Simulation summary

Compound; Symmetry; measured; Functional; Remark; Highest Γ-point phonon frequency [cm^-1]
Ra₂BaI₃F₃; Cmme; -; r²SCAN; without LO-TO splitting; 248
Bi(BF₄)F₂; P2₁; -; r²SCAN+rVV10; without LO-TO splitting; 1203
Ca₅MgP₄; Pmn2₁; -; r²SCAN+rVV10; without LO-TO splitting; 348
Cs2SnSb2; Ibam; -; r²SCAN+rVV10; without LO-TO splitting; 189
NaAuTe; P21/m; -; r²SCAN+rVV10; without LO-TO splitting; 194
Na2ZnSnS4; I-4; -; r²SCAN; without LO-TO splitting; 357
Sr3Ga2N4; C2/c; -; r²SCAN; without LO-TO splitting; 631
Sr₂O(CN₂); R-3m; -; r²SCAN; without LO-TO splitting; 2135
TlBiTi₂O₆; P4/mmm; -; r²SCAN+rVV10; without LO-TO splitting; 996
Na₂TiO₃; C2/m; -; r²SCAN; without LO-TO splitting; 771
strontium iodate; P2₁; -; r²SCAN; without LO-TO splitting; 833
trilithium hexafluoroaluminate; R-3c; -; r²SCAN+rVV10; without LO-TO splitting; 636
TbBiNb2O8; C2; -; r²SCAN; without LO-TO splitting; 792
SiOTe; Cmc2₁; -; r²SCAN+rVV10; without LO-TO splitting; 1067
LaBN2; P-6; -; r²SCAN; without LO-TO splitting; 1231
cesium tetrafluoroberyllate; Pnma; -; r²SCAN; without LO-TO splitting; 841
lead fluorochloride; F-43m; -; PBEsol; without LO-TO splitting; 200
LiCaMgSiN₃; C2/m; -; r²SCAN; without LO-TO splitting; 937
potassium germanium iodide; Cc; -; r²SCAN+rVV10; without LO-TO splitting; 166
SrAl2Si2O8; P-3; -; r²SCAN; without LO-TO splitting; 1180
barium titanium oxide; C222₁; BaTiO3 (P4mm): highest zone-centre phonon = 519 cm⁻¹ (polycrystal, Raman); r²SCAN; without LO-TO splitting; 782
PtP₂H₂; Pbca; -; r²SCAN+rVV10; without LO-TO splitting; 1972
potassium tetraiodopalladate; P4/mmm; -; r²SCAN+rVV10; without LO-TO splitting; 206
In₃Sn₄P₃S₄; P1; -; r²SCAN; without LO-TO splitting; 338
tetragonal BiOI; P4/nmm; -; r²SCAN+D4; without LO-TO splitting; 449
Pb₂ZrSn₄F₁₆; C2/c; -; r²SCAN+rVV10; without LO-TO splitting; 590
Zn(SeCN)2; I-4; -; r²SCAN+rVV10; without LO-TO splitting; 2219
Na₃Al(PO₄)₂; C2/c; -; r²SCAN; without LO-TO splitting; 1193
CsRb2BiF6; Pmmm; -; HSE06; without LO-TO splitting; 369
InGaSe3; P61; -; r²SCAN; without LO-TO splitting; 269
orthorhombic Bi2Se3; Pnma; highest zone-centre phonon = 170 cm⁻¹ (orthorhombic Pnma (guanajuatite), 10 K, Raman spectroscopy); r²SCAN+rVV10; without LO-TO splitting; 193
anhydrous sodium sulfate; P-3m1; Na2SO4 (thenardite, Fddd): highest zone-centre phonon = 1154 cm⁻¹ (Raman spectroscopy); r²SCAN+rVV10; without LO-TO splitting; 1239